First-principles data

compound, symmetry, system, theory, remark, result, lab value
ZrBrCl, -, "selenium on the chlorine site (SeCl) in a sheet, doped with 25% selenium", DFT (r2SCAN), -, net spin moment of the cell 1 μB; largest spin moment on one atom 0.508 μB, -
Fe2N, No. 162, -, DFT-PBEsol, -, spin polarisation near the Fermi level -46.15 %; largest spin moment on one atom 1.367 μB, "Fe2N (Pbcn): ordered moment = 0.06 μB (for Fe, average moment per Fe)"
YbAu3, Pmmn, "(001) surface, 10.4 Å film", MACE-MPA-0 (machine-learned potential), -, surface energy 0.86 J/m2, -
Hf5VRu4, No. 123, -, DFT (r2SCAN), not the ground state; doubtful, density of states within about 0.2 eV of the Fermi level 0.570 states/eV per atom, -
CsGaSe2, C2, "neutral Cs vacancy, 32-atom cell, from the pure elements", DFT-PBEsol, -, defect formation energy 3.57 eV, -
beta-BeO, -, -, DFT (LDA), -, onset of strong absorption (10 per μm) 8.001 eV; reflectance at 589 nm 7.297 %; refractive index at 589 nm 1.740; extinction coefficient at 589 nm 0.000; refractive index at 193 nm 1.923; extinction coefficient at 193 nm 0.000, "BeO (bromellite (wurtzite type), P63mc): refractive index = 1.719 (at 589 nm)"
ordered Hf0.5Zr0.5NbN2, No. 187, "neutral hafnium monovacancy (VHf), 32-site supercell", hybrid DFT (HSE06), -, density of states within about 0.4 eV of the Fermi level 0.245 states/eV per atom, -
Mo4CoGaS8, No. 216, -, DFT-PBEsol, -, net moment 0.13 μB/atom, -